First-principles data

Within PBEsol, the (0 1 0) Mg1 Se2 Te1 Zn2 surface (Cm, no. 8) (8.3 Å film) is found to have a surface energy of 0.39 J/m2.

Within r2SCAN+rVV10, Ag1 Al1 Cu2 (Pmmn, no. 59) is found to have a formation energy of -0.08 eV/atom.

A substitutional Ni dopant in α-titanium (1 in 36) was studied in HSE06, where its substitution energy equals 0.35 eV.

Within PBEsol, Ba1 S1 Se1 (Cc, no. 9) is found to have a transverse speed of sound in a polycrystal of 1.659 km/s and an elastic Debye temperature of 178.5 K.

A neutral As-on-P antisite defect in Al2 As1 P1 (R-3m, no. 166) (32-atom cell, from the pure elements) was studied in PBEsol, where its formation energy equals 0.33 eV.

When ZnP2 (P43212) is measured, the volume is 19.82 Å³/atom (diffraction). Within PBEsol, ZnP2 (zinc diphosphide) (Pna21, no. 33) is found to have a volume of 19.4 Å³/atom.

Within PBEsol, the neutral Au vacancy (next to 8 Au and 4 Cu) in Au4 Cu1 (I4/mmm, no. 139) (25-atom cell) is found to have a density of states within about 0.4 eV of the Fermi level of 0.275 states/eV per atom.

Within r2SCAN+SOC, the (1 0 0) C2 Ca1 Rh1 Ru1 surface (I-4m2, no. 119) (7.4 Å film) is found to have a surface energy of 1.43 J/m2.

chalcopyrite BeSiAs2 (I-42d) was studied in MACE-MPA-0+D3(BJ) (machine-learned potential), where its shear modulus (Hill average) equals 45.21 GPa, its Young's modulus (Hill average) equals 115.9 GPa, its elastic constant C11 equals 127.4 GPa, its elastic constant C12 equals 70.44 GPa, its elastic constant C13 equals 69.74 GPa and its elastic constant C33 equals 121.9 GPa.

Within r2SCAN, Cr-site Mo (3-fold site) in C6 Cr23 (Fm-3m, no. 225) (1 in 23) is found to have a lattice constant a of 10.54 Å, a mean distance from the doped site to its 3 nearest neighbours of 2.162 Å and a change in volume per atom of 1.754 %.

Hg2 S1 Se1 (P21/m, no. 11) was studied in r2SCAN+D3(BJ) (remark: doubtful: the cell and its end members may not have kept one structure), where its energy of mixing from HgS and HgSe in the Pnma structure equals 3.662 meV/atom.

Within LDA, a neutral Rh-on-Sn antisite defect (site 1 of 3) in Ba2 Ir3 Rh1 Sn4 (P-4m2, no. 115) (30-atom cell) is found to have a density of states within about 0.4 eV of the Fermi level of 0.677 states/eV per atom.